rock-salt TaC (Fm-3m), (001) surface, 8.9 Å film
functional: GGA-PBE
density of electronic states g(E) within roughly 0.2 eV on either side of the Fermi level: 0.299 states/eV per atom

Sr4PdPb intermetallic (Pmn2_1), (100) surface, 8.0 Å thick film
functional: r²SCAN
remark: doubtful: it includes the strain energy of another functional's geometry
surface energy σ: 0.45 J/m2

barium manganese antimonide (BaMn2Sb2) (I4/mmm), (101) surface, 8.4 Å thick film
functional: GGA-PBEsol
remark: not the ground state
mean nearest-neighbour distance: 2.668 Å
slab thickness between the outermost nuclei: 5.935 Å
shortest interatomic distance d_min: 2.407 Å

(110) CsF6KSi surface (F-43m), 6.1 Å thick film
functional: LDA
remark: doubtful: it includes the strain energy of another functional's geometry
surface energy σ: 0.20 J/m2

gallium aluminum arsenide (Ga3AlAs4) (P-4m2), neutral Ga vacancy (VGa) (site 1 of 2), +1% biaxial (001) strain, 32-atom supercell, elemental reference states
functional: GGA-PBEsol
formation enthalpy: 3.35 eV

(11-20) Al4As4GaP surface (R3m), 8.0 Å thick film
functional: PBEsol0
theoretical E_g: 2.44 eV

Ge5N8Si (Cc), neutral Ge vacancy (VGe) (site 5 of 5), vs. pure elements, 28 atoms/cell
functional: GGA-PBEsol
formation enthalpy: 9.39 eV

mercury zinc sulfide (HgZnS2) (P3m1), (11-20) surface, 7.9 Å thick film
functional: revPBE
ionization potential (IP): 5.82 eV

bixbyite manganese(III) oxide (Ia-3), neutral interstitial Cu atom (Cu_i), 40 atoms per supercell
functional: GGA-PBEsol
largest displacement of a host atom: 0.172 Å

W3MoO12 (P4)
functional: GGA-PBE
theoretical largest energy gap near the Fermi level: 0.668 eV
theoretical HOMO-LUMO energy gap ΔE_HL: 0.668 eV

lead tin oxide (PbSn3O8) (Cmmm), neutral Sn vacancy (VSn) (site 1 of 2), 24 atoms per supercell
functional: r2SCAN+D3(BJ)
net spin magnetic moment per cell: 4 μB
highest spin magnetic moment among all atomic sites: 0.434 μB

Au3Mg2 intermetallic (P-3m1), (0001) surface, 16.8 Å thick film
functional: r²SCAN
remark: doubtful: it includes the strain energy of another functional's geometry
surface energy σ: 0.80 J/m2

berndtite (tin disulfide) (P-3m1), sheet, 3-layer
functional: PBE+D3
EA: 5.20 eV
experimental value: SnS2 (P-3m1): electron affinity 4.16 eV (single crystal, 300 K, slight surface contamination, possible band bending, XPS and IPES)

(11-20) AlB2-type lutetium diboride surface, 11.3 Å thick film
functional: MACE-MPA-0 (machine-learned potential)
surface energy σ: 2.52 J/m2

hcp magnesium (P6_3/mmc)
functional: vdW-DF-C09
mean atomic volume: 22.6 A^3/atom
experimental value: volume 23.24 Å³/atom (diffraction)

Cd3Se2Te2Zn (Cmm2)
functional: GGA-PBE
hole conductivity effective mass (directional harmonic mean): 0.143 m₀

(0001) corundum-type indium oxide surface (R-3c), 9.7 Å thick film
functional: PBEsol+D3(BJ)
theoretical E_g: 1.42 eV
experimental value: bulk In2O3 (corundum (α), R-3c): optical gap 3.7 eV

iridium tin oxide (Ir3SnO8) (P2/m), neutral interstitial N atom (N_i), vs. pure elements, 24 atoms/cell
functional: MACE-MPA-0 (machine-learned potential)
formation enthalpy: 3.89 eV

Na2LiCu3Cl6 (P31m)
functional: PET-OMat-S+D3(BJ) (machine-learned potential)
highest Γ-point phonon frequency of the simulation cell: 417.7 cm-1
energy of mixing ΔE_mix (reference states: LiCuCl2 and NaCuCl2, both in space group P3m1): -5.004 meV/atom

MAX-phase CGaMo2, neutral Ga vacancy (VGa), vs. pure elements, 32 atoms/cell
functional: r²SCAN
formation enthalpy: 1.93 eV

Br2N2NbSc, C substituting for N (CN) (site 2 of 2) in a sheet, 25% C-doped
functional: r²SCAN
remark: doubtful
vacuum work function: 6.99 eV

Ag3Cu2AuIn2 intermetallic (Pmm2)
functional: GGA-PBEsol
density: 10.75 g/cm³
length of lattice vector a: 2.978 Å
mean nearest-neighbour (NN) distance of gold for a coordination number of 10: 2.812 Å

Au (I4/mmm), Mn substituting for Au, under +1.6% of biaxial strain in the (001) plane, 1 in 27
functional: PET-OMat-S (machine-learned potential)
substitution energy E_sub: -0.45 eV

potassium tantalum niobium oxide (K2TaNbO6) (P4/mmm)
functional: revPBE
theoretical E_g: 1.66 eV
experimental value: KTa0.5Nb0.5O3 (alloy): band gap 3.6 eV